With HSE06@PBE, we obtain for a sheet of ZrPtS4 (-1% uniaxial strain in its plane, at right angles to a shortest lattice vector) an electron affinity of 4.9 eV.
Calculations on MgZnO₂ [P3m1] with MACE-MPA-0 (machine-learned potential) yield a bulk modulus of 126 GPa.
With PBEsol+D3, we obtain for InGaAlAs3 [Cm] (+1% uniaxial strain along [001], other dimensions held) a calculated band gap of 0.6 eV.
When AgGaS2 (I-42d) is measured, the band gap is 2.73 eV. With GGA-PBEsol, we obtain for chalcopyrite silver gallium sulfide [I-42d] a calculated smallest direct gap of 0.928 eV.